DFT results

With PBEsol, we obtain for the point defect Ge_Al in RuCuAl₂ [Fm3̄m, No. 225] (site fraction 1/16) a mean density of states in a window of roughly ±0.4 eV centred on E_F of 0.423 states/eV per atom.
With PET-OMAD-S (machine-learned potential), we obtain for TaAu₄ [I4/mmm, No. 139] an elastic tensor component C44 of 57.07 GPa, a polycrystalline Poisson's ratio ν (Hill average) of 0.409, a v_L (polycrystal) of 3.370 km/s, a transverse elastic wave velocity in the polycrystal of 1.321 km/s and a Debye temperature derived from elastic moduli of 173.5 K.
Calculations on Cd₉SnSe₈ [Cm, No. 8] (closely spaced dopants) with HSE06 (remark: doubtful: it includes the strain energy of another functional's geometry) yield a pair interaction energy E_int (negative values indicate attraction) of -1.867 eV.
With PBEsol, we obtain for the point defect Be_Zn in chalcopyrite zinc tin antimonide (site fraction 1/8) a substitutional energy of 0.30 eV.
Calculations on the neutral point defect Vac_S (next to 3 Hg and 1 Zn) in ordered Hg₀.₅Zn₀.₅S₀.₅Se₀.₅ [Pm, No. 6] (32 atoms/cell) with HSE06 yield an avg. 1NN radial relaxation around the defect (+ outward, − inward) of -0.288 angstrom and a maximum host-atom displacement of 0.764 angstrom.
Calculations on the point defect Li_Si in CuSiO₃ (copper metasilicate) [Pmma, No. 51] (12.5% Li substitution) with PBE0 (remark: not the ground state) yield a calculated width of the largest electronic gap close to E_F of 1.816 eV, a calculated energy separation between the highest filled and lowest empty states of 1.270 eV, a total spin magnetic moment of the cell of 7 Bohr magnetons and a maximum local spin moment of 0.785 Bohr magnetons. Measurements on undoped CuSiO3 (dehydrated dioptase, R-3) find a band gap of 3.52 eV (powder, 300 K, UV-VIS reflectance).
Calculations on the (112̄0) BaAgF₆ surface [R3̄m, No. 166] (7.5 Å thick film) with PBEsol yield a workfunction of 7.64 eV.
Calculations on the point defect Pd_Pt in Zr₂PtNi₂ [P4/mbm, No. 127] (site fraction 1/6) with r²SCAN yield a substitutional energy of 0.79 eV.